trigonal ordered AlAs0.5Sb0.5 (P3m1) (under uniaxial strain of +3% in the [1-100] direction) was studied in PBE0, where its calculated smallest direct gap equals 1.203 eV. Within r2SCAN+rVV10, cubic SrTiO3 (Pm-3m) is found to have a volume of 11.8 Å³ per atom. Measurements on it find a volume of 11.91 Å³/atom (diffraction).